Calculated properties

formula & symmetry & system & method & remark & result & observed \\
\hline
Cd$_4$S$_3$Te & R3m, no. 160 & (11$\bar{2}$0) surface plane, d$_{slab}$ = 4.2 Å & HSE06 & - & calculated lowest direct bandgap 2.979 eV & - \\
Ag$_2$SnTiS$_4$ & Pmn2$_1$, no. 31 & (110) surface plane, d$_{slab}$ = 10.5 Å & HISS & - & calculated lowest direct bandgap 2.621 eV & - \\
(100) RbLi2F3 surface & Immm, no. 71 & 5.8-Å-thick slab & HISS & - & calculated lowest direct bandgap 8.405 eV & - \\
AgCuSnTe$_3$ & P2$_1$/m, no. 11 & (010) surface plane, d$_{slab}$ = 6.4 Å & HSE06 & - & calculated lowest direct bandgap 0.454 eV & - \\
rhombohedral BaBiO3 & R-3 & (11-20) surface, 12.4 Å film & PBEsol & - & calculated lowest direct bandgap 1.078 eV & - \\
Ag2SnSTe2 & Cmc21 & (100) surface, 19.9 Å film & PBEsol & - & calculated lowest direct bandgap 0.178 eV & - \\
CsPO$_2$H$_2$ & Pnma, no. 62 & - & v2-sregTM & - & calculated lowest direct bandgap 5.259 eV & - \\
ZnGeN2 & R3m & (11-20) surface, 4.8 Å film & LDA & - & calculated lowest direct bandgap 0.801 eV & bulk ZnGeN2 (orthorhombic, Pna21): band gap 3.3 eV (direct) \\
SrCO$_3$ & Ama2, no. 40 & - & r2SCAN+D4 & - & calculated lowest direct bandgap 5.596 eV & - \\
TeO$_2$ & Fdd2, no. 43 & (010) surface plane, d$_{slab}$ = 7.9 Å & HSE06 & - & calculated lowest direct bandgap 5.002 eV & bulk TeO2 (alpha-TeO2 (paratellurite), P41212): smallest direct gap 3.79 eV (powder, diffuse reflectance spectroscopy) \\
InAl$_3$AsSb$_3$ & Cm, no. 8 & (010) surface plane, d$_{slab}$ = 6.5 Å & HSEsol & - & calculated lowest direct bandgap 0.748 eV & - \\
GeSi$_3$ & Pmmn, no. 59 & (100) surface plane, H-terminated 5.8 Å slab & HSE06 & - & calculated lowest direct bandgap 2.144 eV & - \\
perovskite SrHfS$_3$ & Pnma, no. 62 & (100) surface plane, d$_{slab}$ = 3.5 Å & r²SCAN & - & calculated lowest direct bandgap 0.900 eV & - \\
TaO2I & Cmcm & sheet, 1 layer & HSE12s & - & calculated lowest direct bandgap 1.976 eV; hole effective mass (harmonic mean over directions) 0.602 mₑ & - \\
CsAuC2 & P4/mmm & - & HSE06 & - & calculated lowest direct bandgap 2.892 eV & - \\
Bi$_2$Te$_3$ & R3m, no. 160 & - & evGW0@r2SCAN & - & calculated lowest direct bandgap 0.722 eV & Bi2Te3 (R-3m): smallest direct gap 0.18 eV \\
CaGeO$_3$ & C2/c, no. 15 & (001) surface plane, d$_{slab}$ = 5.4 Å & LDA & - & calculated lowest direct bandgap 3.224 eV & - \\
HfTiS$_2$Se$_2$ & C2/m, no. 12 & - & HSE06+D3 & - & calculated lowest direct bandgap 0.659 eV & - \\
CsNaZnS$_2$ & - & (001)-oriented slab, ≈8-Å-thick layer with the outermost S substituted by O, indices in the ordered crystal's lattice basis & HSEsol & - & calculated lowest direct bandgap 3.087 eV & - \\
CsAu2P & Cmcm & (010) surface, 21.6 Å film & HSE12s & - & calculated lowest direct bandgap 1.591 eV & - \\
ZrNiSi & P6$_3$mc, no. 186 & (11$\bar{2}$0) surface plane, d$_{slab}$ = 4.0 Å & HSE06 & doubtful & calculated lowest direct bandgap 0.326 eV & - \\
RbNaCdO$_2$ & C2/c, no. 15 & (001) surface plane, d$_{slab}$ = 9.6 Å & PBEsol & - & calculated lowest direct bandgap 1.333 eV & - \\
BiInSb$_2$Se$_6$ & Cm, no. 8 & two-dimensional (2D) nanosheet, 2 monolayers & r2SCAN+D4 & - & calculated lowest direct bandgap 0.965 eV & - \\
wurtzite CdO & - & (11$\bar{2}$0) surface plane, d$_{slab}$ = 9.1 Å & PBEsol & - & calculated lowest direct bandgap 0.589 eV & CdO (Fm-3m): smallest direct gap 2.26 eV (polycrystal, optical, degenerate n-type, annealed at 900 C, Burstein shifted, photocurrent spectroscopy) \\